Calculated properties

Q: What does r2SCAN give for Zn substituting for Ag (6-fold site) in AgTeO3 (P21/m) (1 in 8)?
A: The calculated widest gap near the Fermi level is 1.233 eV and the calculated gap between filled and empty levels is 0.000 eV.

Task: estimate the HSE06 result for the point defect S_Se^{0} (site 1 of 2) in Cd4SSe2Te (Pma2) (simulation box of 32 atoms).
Answer: calculated widest gap near the Fermi level 1.248 eV and calculated gap between filled and empty levels 1.248 eV

Experimentally, In3PAs2 (alloy, F-43m) has a band gap of 0.7 eV (0 K, transmission edge and photoluminescence).
Q: What does r2SCAN-L give for In3PAs2 (Pm)?
A: The calculated widest gap near the Fermi level is 0.218 eV and the calculated gap between filled and empty levels is 0.218 eV.

Measurements on In2Ge2O7 (C2/m) find a band gap of 4.43 eV.
Q: What does AM05 give for In2Ge2O7 (Fd-3m)?
A: The calculated widest gap near the Fermi level is 1.380 eV and the calculated gap between filled and empty levels is 1.380 eV.